Simulation summary

Ca₂Nb₂O₇ in P2₁, #4 was studied in r2SCANh, where its E_f equals -3.21 eV per atom. Measurements on it find a formation enthalpy of -3346 kJ/mol, or -3.153 eV/atom (298.15 K). Within DFT-r2SCAN, Sc5AsSe5 in C2/m is found to have an E_f of -1.89 eV per atom. Ta4GeC2 in Cmcm was studied in DFT-r2SCAN, where its E_f equals -0.55 eV per atom. Within DFT-r2SCAN, CaNi₂Si in P6₃/mmc, #194 is found to have an E_f of -0.55 eV per atom. Within r2SCAN+rVV10, Sc2SeS2 in Immm is found to have an E_f of -2.12 eV per atom. Al₂Ca₃Ge₃O₁₂ garnet was studied in r2SCANh, where its E_f equals -2.80 eV per atom. Si₂Te in Cmcm, #63 was studied in r2SCAN+D4, where its E_f equals 0.00 eV per atom. Within r2SCAN+rVV10, CdInSbTe in R3m is found to have an E_f of -0.34 eV per atom. AlPt₂Y in Fm3̄m, #225 was studied in DFT-r2SCAN, where its E_f equals -1.04 eV per atom. AsBCa₃O₃ in P6₃/mmc, #194 was studied in DFT-r2SCAN, where its E_f equals -2.63 eV per atom. CeRu3B2 in P6/mmm was studied in DFT-r2SCAN, where its E_f equals -0.54 eV per atom. BiGe₄Te₅ in Immm, #71 was studied in DFT-r2SCAN, where its E_f equals 0.02 eV per atom. Within r2SCAN+rVV10, BiO₄V in Pbcn, #60 is found to have an E_f of -2.16 eV per atom. Within r2SCAN+U, Ca₃O₇V₂ in Cmc2₁, #36 is found to have an E_f of -2.99 eV per atom. Within r2SCAN+rVV10, KNbO3 in Amm2 is found to have an E_f of -2.84 eV per atom. Experimentally, it has a formation enthalpy of -1336 kJ/mol, or -2.769 eV/atom (orthorhombic perovskite, powder, 298 K, oxide melt solution calorimetry with thermochemical cycle). CdNd₂Ni₂ in P4/mbm, #127 was studied in DFT-r2SCAN, where its E_f equals -0.33 eV per atom. Within DFT-r2SCAN, Ca₂IrO₆Ru in C2/m, #12 is found to have an E_f of -1.99 eV per atom. CuO₆V₂ in P1̄, #2 was studied in HSEsol, where its E_f equals -2.06 eV per atom. HgLi₂O₄Si in I4̄2m, #121 was studied in DFT-r2SCAN, where its E_f equals -2.13 eV per atom. Within DFT-r2SCAN, BaGdO₂ in R3̄m, #166 is found to have an E_f of -2.95 eV per atom. Within HSEsol, AlPSZn in R3m, #160 is found to have an E_f of -0.83 eV per atom. Within DFT-r2SCAN, BiMgZr in P4/nmm, #129 is found to have an E_f of -0.44 eV per atom. Within DFT-r2SCAN, BaCdGa₄O₈ in Imm2, #44 is found to have an E_f of -2.14 eV per atom. Within DFT-r2SCAN, NbO₄Sc in Cmmm, #65 is found to have an E_f of -3.30 eV per atom.